Benchmark for TiNI (Pmmn)

### Volume
| source | value | notes |
|---|---|---|
| PBE | 23.71 Å³/atom | calculated |
| measured | 20.68 Å³/atom | diffraction |